DFT results

BiPSeTe$_{2}$ in R3m, No. 160 by optB88-vdW → atomic volume 30.0 Å^3/atom
C14 Laves phase TiFe2 in P63/mmc, +2.4% uniaxial strain along [0001] by DFT-PBE (remark: doubtful) → atomic volume 12.9 Å^3/atom [experiment: unstrained TiFe2 (P63/mmc): volume 12.89 Å³/atom (diffraction)]
β-quartz SiO$_{2}$, -1.5% uniaxial strain along [0001] by BKS (force field) → atomic volume 13.8 Å^3/atom [experiment: unstrained SiO2 (P6222): volume 13.23 Å³/atom (diffraction)]
corundum-type In2O3 in R-3c by DFT-PBE → atomic volume 13.3 Å^3/atom [experiment: volume 12.61 Å³/atom (diffraction)]
MnFe$_{5}$Sn$_{2}$Ge$_{2}$ (manganese iron tin germanide) in Cm, No. 8, +3% uniaxial strain along [100] by DFT-PBE → atomic volume 15.1 Å^3/atom
CuAu$_{3}$ intermetallic in Pm-3m, No. 221 by PET-OMat-S (machine-learned potential) → atomic volume 16.5 Å^3/atom [experiment: volume 15.76 Å³/atom (diffraction)]
SiTi in Fm-3m, No. 225, -1% biaxial strain in the (001) plane by DFT (LDA) → atomic volume 15.3 Å^3/atom
Zr3GeO8 in Pmmm, +3% uniaxial strain along [010] by LAK → atomic volume 12.6 Å^3/atom [experiment: unstrained Zr3GeO8 (I-42m): volume 10.91 Å³/atom (diffraction)]
LiWO$_{2}$ (lithium tungsten oxide) in R-3m, No. 166 by DFT-PBEsol → atomic volume 8.9 Å^3/atom
Sc2GaAlO6 in R3 by MACE-MPA-0 (machine-learned potential) → atomic volume 10.5 Å^3/atom
MgTe (magnesium telluride) in P6$_{3}$mc, No. 186 by MACE-MPA-0+D3(BJ) (machine-learned potential) → atomic volume 32.9 Å^3/atom
InAlPSb in R3m, +2% biaxial strain in the (0001) plane by DFT (r2SCAN) → atomic volume 28.3 Å^3/atom
MnS in R-3m by MACE-MPA-0 (machine-learned potential) → atomic volume 16.8 Å^3/atom [experiment: MnS (F-43m): volume 21.95 Å³/atom (diffraction)]
Gd$_{2}$Pd$_{9}$Ge$_{3}$ (gadolinium palladium germanide) in C2/c, No. 15 by PBE+U → atomic volume 17.1 Å^3/atom
Mo2Ag2Cu in I4mm by DFT-PBEsol → atomic volume 15.0 Å^3/atom
V$_{2}$SO$_{6}$ in P4$_{2}$/mnm, No. 136 by PBE+U → atomic volume 10.2 Å^3/atom